Computed values

| Crystal | Symmetry | Case | Method | Result | measured |
|---|---|---|---|---|---|
| alpha-BaZn$_{2}$P$_{2}$ | - | - | r²SCAN+rVV10 | mean atomic volume 20.9 Å³/atom | BaZn2P2 (I4/mmm): volume = 21.37 Å³/atom (diffraction) |
| Zr7SnO16 | P1 | - | r2SCAN | crystal density 6.13 g cm⁻³; energy above the convex hull of competing phases 36 meV per atom; cohesive energy per atom 7.16 eV atom⁻¹ | - |
| LiCuMnO4 | Imma | - | r2SCAN | magnetic moment per atom 0.14 μ_B/atom | - |
| Ru1 Se2 | Pnnm | hydrogen interstitial | the study of a defect (r²SCAN, against HSE06's band edges) | defect formation energy for a midgap Fermi level, minimized over the allowed atomic chemical potentials 1.79 eV | - |